We ran HSE06 on Mg2Cd2TeSe3 (C2) and found that its volume is 29 Å³ per atom.

When Ga2Al3BSb5As (Cm) is calculated with PBEsol, the volume is 26 Å³ per atom.

We ran r2SCAN on lead hexafluorozirconate (PbZrF6) (Fm-3m) and found that its volume is 22 Å³ per atom.

We ran CHGNet 0.3.0 (machine-learned potential) on rock-salt chromium nitride (Fm-3m) (remark: not the ground state) and found that its volume is 9 Å³ per atom. In experiments on it, the volume is 8.92 Å³/atom (diffraction).

We ran PET-MAD-S 1.6 (machine-learned potential) on Y8IrZn2 (C2/m) and found that its volume is 26 Å³ per atom.

We ran r2SCAN on VWGe4 (vanadium tungsten germanide) (P4/mmm) and found that its volume is 15 Å³ per atom.

When PdV2Te6 (palladium vanadium telluride) (C2/m) is calculated with rVV10, the volume is 27 Å³ per atom.

When Sc2STe2 (Cm) is calculated with PET-OMat-S+D3(BJ) (machine-learned potential), the volume is 25 Å³ per atom.

We ran r2SCAN on YMoAs3 (yttrium molybdenum arsenide) (P2_1/m) and found that its volume is 30 Å³ per atom.

When YRh2B2C (I4/mmm) is calculated with r2SCAN, the volume is 12 Å³ per atom.

We ran r2SCAN on MoCo3Si3Ge (P1) and found that its volume is 12 Å³ per atom.

We ran r2SCAN on the Pd-Cu compound Pd4Cu5 (Immm) and found that its volume is 13 Å³ per atom.